- rock-salt thorium monophosphide: PBEsol volume 24.4 Å³/atom; vs experimental value: volume = 24.80 Å³/atom (diffraction)
- hexagonal NaNbO₂ (P6₃/mmc, no. 194): r²SCAN volume 10.9 Å³/atom; vs experimental value: volume = 11.01 Å³/atom (diffraction)
- Na2UO4 (Pccn): r²SCANh computed least direct gap 3.39 eV, density 5.60 g/cm³, energy above competing phases 36 meV/atom; vs experimental value: Na2UO4 (orthorhombic, Fmmm): density = 5.51 g/cm³
- Sc3GeS2 (Immm): r²SCAN energy of formation -1.77 eV/atom